Computed values

formula; space group; case; observed; functional; remark; result
La₂NiP₂; I4/mmm; (100)-plane biaxial strain: +3%; -; hybrid DFT (HSE06); -; "near-Fermi-level density of states (DOS, window half-width ≈ 0.2 eV) 0.137 states/eV per atom; E_strain 17.74 meV per atom; mean in-plane stress (negative in compression) 3.696 GPa"
Cu₂ZnBr₄; P-42m; -; -; PET-OMat-S (machine-learned potential); without LO-TO splitting; top zone-centre optical mode 193 cm^-1
Zn2HfTiN4; P2/m; -; -; DFT-PBEsol; doubtful: two programs disagree under PBEsol; harmonic average of the effective mass of holes over crystal directions 0.341 m0
Pb₆HfO₈; Fm-3m; -; -; DFT (LDA); doubtful: the gap is so narrow that the bands may be crossed or inverted; theoretical smallest direct gap 0.187 eV
TiRuGe; P-6m2; -; -; DFT (LDA); doubtful: it includes the strain energy of another functional's geometry; ΔEf -0.51 eV per atom
Cs₂GeCl₅Br; I4mm; -; -; PET-OMat-S (machine-learned potential); -; softest optical mode frequency at q = 0 (negative if unstable) 37.91 cm^-1
Ga4NP2Sb; P3m1; +2% uniaxial strain along [1-100], other dimensions held; -; DFT-PBEsol; -; theoretical band-gap energy 0.00 eV
CsNaHgS2; I-4m2; -; -; DFT-PBEsol; without LO-TO splitting; top zone-centre optical mode 276 cm^-1
Hf₃ZrO₈; P-43m; -; -; HSE06+BSE; -; refractive index at λ = 589 nm from the Bethe–Salpeter equation 2.307
Pt₂PdCu₃; P4/mmm; -; -; MACE-MPA-0 (machine-learned potential); -; softest optical mode frequency at q = 0 (negative if unstable) 65.69 cm^-1
perovskite LaLuO₃; -; -; optical gap = 5.6 eV (at an unstated temperature, on a single crystal); DFT-PBEsol; -; theoretical smallest direct gap 4.103 eV
AuNO₂F₆; P2/m; at a pressure of 1.5 GPa; -; r2SCAN+D3(BJ); without LO-TO splitting; top zone-centre optical mode 2447 cm^-1
B₂PAs; Pmc2₁; -; -; GFN1-xTB (tight binding); -; softest optical mode frequency at q = 0 (negative if unstable) 128.7 cm^-1
TaV₃C₂N₂; P3m1; -; -; DFT-PBEsol; -; "theoretical density 8.539 g/cm3; average nearest-neighbor distance ⟨dNN⟩ 2.095 Å; unit-cell edge length a 2.856 Å; lattice parameter c 10.62 Å; ⟨dNN⟩ (V site, 6-fold coordination) 2.085 Å"
AlTlBiAsTe4; P2/m; -; -; DFT (r2SCAN); -; "near-Fermi-level density of states (DOS, window half-width ≈ 0.4 eV) 0.288 states/eV per atom; largest normal-mode wavenumber at the simulation cell's Brillouin-zone center 146.9 cm^-1"
Ba₄P₂IBr; P2/m; -; -; PBEsol+SOC; without LO-TO splitting; top zone-centre optical mode 224 cm^-1
Sr₃CaH₈; I4/mmm; -; -; SevenNet-0 (machine-learned potential); without LO-TO splitting; top zone-centre optical mode 1001 cm^-1
CsAsN₂; Fd-3m; -; -; PET-OMat-S (machine-learned potential); -; bulk modulus 87 GPa
KHBr2; P63/mmc; -; -; r2SCAN+D3(BJ); -; εs 7.4
Mg3AsBr3; Pm; -; -; DFT-PBEsol; -; theoretical band-gap energy 1.50 eV
BaMg₂N₂; P-3m1; at a pressure of 12 GPa; -; DFT-PBEsol; -; "softest optical mode frequency at q = 0 (negative if unstable) 84.20 cm^-1; mean κ_lat (T = 300 K) 9.928 W m-1 K-1; lattice contribution to the thermal conductivity normal to the c axis at 300 K 11.74 W m-1 K-1; κL along the c axis at 300 K 6.304 W m-1 K-1; direction-averaged lattice contribution to the thermal conductivity at 300 K with every element isotopically pure 10.13 W m-1 K-1"
Cd₃N; P-6m2; -; -; DFT-PBEsol; -; "near-Fermi-level density of states (DOS, window half-width ≈ 0.2 eV) 0.541 states/eV per atom; mean Fermi velocity ⟨vF⟩ 4.643 10⁵ m/s"
Na₂CdZn₃AlGaS₈; P1; -; -; DFT-PBEsol; -; ΔEf -0.91 eV per atom
Ra2LaAsO6; Fm-3m; -; -; DFT (r2SCAN); -; electron band mass 0.59 m0